Calculated properties

HfBi$_{12}$O$_{20}$ (space group I23) ((001) in-plane biaxial strain of +3.6%, no out-of-plane cell relaxation) was studied in DFT-PBEsol, where its effective mass of electrons equals 0.54 m0. Within DFT-HSE06, InGeP (space group P63mc) (-4.5% biaxial strain in the (11-20) plane) is found to have a calculated electronic band gap of 0.00 eV. Ir$_6$Hf$_3$ScY$_2$ (space group Immm) was studied in DFT-r2SCAN, where its calculated electronic band gap equals 0.00 eV. Within rVV10, P$_2$TeSe$_8$ (space group C2/m) (remark: doubtful: it relaxed to a cell whose proportions differ from the given one's by over 8%) is found to have an electronic DOS in a window of about ±0.4 eV centered on the Fermi energy of 0.379 states/eV per atom. Within DD-r2SCANH, SO3 (space group P21/c) is found to have a strong-absorption onset (α = 10 μm⁻¹) of 11.01 eV, a spectral reflectance at 589 nm of 4.593 %, a n at 589 nm of 1.546, an extinction coefficient at 589 nm of 0.000, a n at 193 nm of 1.626 and an extinction coefficient at 193 nm of 0.000. Within DFT-PBEsol, chalcopyrite AlCuSe$_2$ (+1% uniaxial deformation along [001], cell otherwise fixed) is found to have an effective mass of electrons of 0.11 m0. Within rev-vdW-DF2, KPb2F5 (space group I4/mmm) is found to have an elastic constant C$_{33}$ of 29.66 GPa, an elastic constant C$_{44}$ of 10.94 GPa, a Poisson's ratio (Hill) of 0.248, a polycrystalline longitudinal sound velocity of 2.847 km/s, a polycrystalline transverse sound velocity of 1.648 km/s and a θ$_D$ from the mean sound velocity of 207.8 K. Bi$_2$CuKRb$_2$Cs$_2$ (space group R$\bar{3}$m) was studied in DFT-r2SCAN (remark: doubtful), where its hole effective mass (harmonic mean over directions) equals 1.927 m0. Co$_6$RhRu (space group Pmm2) (ε$_{biax}$ = +2% in the (001) plane) was studied in DFT-r2SCAN, where its electronic DOS in a window of about ±0.2 eV centered on the Fermi energy equals 0.975 states/eV per atom, its spin polarization P close to the Fermi level equals -34.83 % and its maximum spin magnetic moment on a single atom equals 1.929 μ_B. Within SevenNet-l3i5 (machine-learned potential), ReCsF$_6$ (space group R$\bar{3}$) is found to have an atomic volume of 19.8 A^3/atom. Experimentally, it has a volume of 18.11 Å³/atom (diffraction). CsTiI3 (space group P63/mmc) was studied in DFT-r2SCAN, where its electronic DOS in a window of about ±0.2 eV centered on the Fermi energy equals 0.765 states/eV per atom, its spin polarization P close to the Fermi level equals 100 % and its maximum spin magnetic moment on a single atom equals 1.605 μ_B. Zn$_2$La$_3$N$_3$P$_2$ (space group I4/mmm) was studied in DFT-r2SCAN, where its electronic DOS in a window of about ±0.2 eV centered on the Fermi energy equals 0.395 states/eV per atom.